Computed values

Measurements on ZnGa2GeN4 (alloy, P63mc) find a band gap of 3.02 eV. At the r2SCAN meta-GGA level, tetragonal ZnGa₂GeN₄ (I4̄2m) shows a theoretical smallest direct gap of 2.060 eV. At the vdW-DF3-opt1 level, tetragonal Cd₄ZnSeTe₄ (I4̄m2) (-2.25% biaxial strain in the (001) plane, other dimensions held) shows a theoretical smallest direct gap of 0.536 eV. Experimentally, PtTe2 (layered 1T, P-3m1) has a band gap of 0.5 eV (monolayer, scanning tunneling spectroscopy). According to MVS, cubic PtTe₂ (Fd3̄m) has a theoretical smallest direct gap of 0.892 eV. At the DD-RSH-CAM level, orthorhombic SrPbTi₂O₆ (Pmm2) (on the lattice of CaPbTi2O6) shows a theoretical smallest direct gap of 5.164 eV.